Formula & Symmetry & System & Theory & Remark & Result & expt. \\
\hline
tetragonal MgLaSn & I4/mmm, #139 & - & SevenNet-l3i5 (machine-learned potential) & - & volume 29 Å³ per atom & - \\
CaSnS2 & P4/nmm & - & TASK & - & calculated band gap 0.9 eV & - \\
trigonal SrPtSeO₆ & P312, #149 & on the lattice of SrPtWO6 & HSE06 & - & calculated band gap 3.5 eV & - \\
orthorhombic AgSbS & Pmn2₁, #31 & on the lattice of CuSbS & HSE06 & - & calculated band gap 0.0 eV & - \\
monoclinic Sc₃BiSbTe & C2/c, #15 & - & r²SCAN & - & density 6.309 g/cm³; mean distance to the nearest neighbour 2.932 Å; lattice constant a 7.260 Å; lattice constant b 12.57 Å; lattice constant c 7.254 Å; β of the conventional cell 109.4 ° & - \\
rhombohedral Ca₂AuZn₃ & R3̄m, #166 & - & r²SCAN & - & density of states within about 0.2 eV of the Fermi level 0.480 states/eV per atom; Drude plasma energy (mean over directions) 6.055 eV; Drude plasma energy (in the basal plane) 6.182 eV; Drude plasma energy (along c) 5.792 eV; resistivity times mean free path, ρλ (mean over directions) 11.01 10⁻¹⁶ Ω m²; resistivity times mean free path, ρλ (in the basal plane) 10.27 10⁻¹⁶ Ω m² & - \\
Ta2NbCN2 & Cm & - & PBEsol & - & density of states within about 0.4 eV of the Fermi level 0.405 states/eV per atom; shear modulus (Hill average) 216.2 GPa; Young's modulus (Hill average) 533.6 GPa; highest zone-centre vibration of the computed cell 650.6 cm⁻¹; energy of mixing from Ta2NbN3 and Ta2NbC3 in the Amm2 structure -29.59 meV/atom; Poisson's ratio (Hill average) 0.234 & - \\
monoclinic Ba₄As₂ClBr & P2/m, #10 & - & r²SCAN+rVV10+SOC & - & volume 37 Å³ per atom & - \\
Ca2Ge2TeSe3 & Pm & - & rev-vdW-DF2 & - & energy of formation -1.1 eV per atom & - \\
rhombohedral Hf₂OSe & R3m, #160 & - & AM05 & - & density of states within about 0.2 eV of the Fermi level 0.429 states/eV per atom; mean Fermi velocity 4.767 10⁵ m/s & - \\
monoclinic CsRb₃Cl₈ & Cm, #8 & - & PBEsol & doubtful & hole mass (harmonic mean over directions) 1.321 m_e & - \\
Cd2Zn4SeS5 & P1 & - & r²SCAN & - & lowest optical phonon at the zone centre (negative if imaginary) 51.60 cm⁻¹; mean electronic relative permittivity 5.641; long-wavelength refractive index (mean over directions) 2.375 & - \\
orthorhombic HgCd₃O₄ & Pmmm, #47 & - & LDA & - & lowest optical phonon at the zone centre (negative if imaginary) 75.93 cm⁻¹ & - \\
K5H4F & R-3m & +3.6% shear strain between [0001] and [11-20] & r²SCAN+D3(BJ) & - & energy relative to the unstrained cell 1.292 meV/atom; shear stress 0.546 GPa & - \\
orthorhombic vanadium metal (V) & Fddd, #70 & - & r²SCAN & - & density of states within about 0.2 eV of the Fermi level 1.226 states/eV per atom; mean Fermi velocity 4.056 10⁵ m/s & - \\
YCuGa2Al4 & P4/mmm & - & r²SCAN & - & resistivity at 300 K 34 μΩ cm & - \\
AlB2-type CrB2 & P6/mmm & - & LDA & - & density of states within about 0.2 eV of the Fermi level 0.836 states/eV per atom; mean Fermi velocity 2.947 10⁵ m/s; largest spin moment on one atom 0.000 μB; spin polarisation near the Fermi level 48.85 % & ordered moment 0.5 μB (hexagonal C32 (AlB2-type), single crystal, for Cr, neutron scattering) \\
CdIn2Te2Se2 & C2 & - & r²SCAN & - & density 5.435 g/cm³; mean distance to the nearest neighbour 2.683 Å; lattice constant a 8.630 Å; lattice constant b 12.01 Å; lattice constant c 6.166 Å; β of the conventional cell 133.8 ° & - \\
AgAlS2 & R-3m & - & SCAN+rVV10 & - & volume 19 Å³ per atom & AgAlS2 (P3m1): volume 18.14 Å³/atom (diffraction) \\
monoclinic Ba₂LaTaO₆ & C2/m, #12 & at 2.5 GPa & r²SCAN & - & volume 16 Å³ per atom & - \\
tetragonal ZrAl₂Ga & I4/mmm, #139 & - & LDA & - & energy of formation -0.5 eV per atom & - \\
hexagonal InFeO₃ & P6₃/mmc, #194 & at 9 GPa & HSE06 & not the ground state & calculated band gap 1.9 eV & - \\
orthorhombic CsRbTe₂ & Pmc2₁, #26 & +2% biaxial strain in the (001) plane, other dimensions held & r²SCAN & without LO-TO splitting & top optical phonon 167 cm⁻¹ & - \\
cubic Ta₂WTi & F4̄3m, #216 & - & PBEsol & - & density of states within about 0.2 eV of the Fermi level 1.403 states/eV per atom; mean Fermi velocity 4.872 10⁵ m/s; shear modulus (Hill average) 62.32 GPa; Young's modulus (Hill average) 169.9 GPa; elastic constant C11 279.9 GPa; elastic constant C12 170.6 GPa & - \\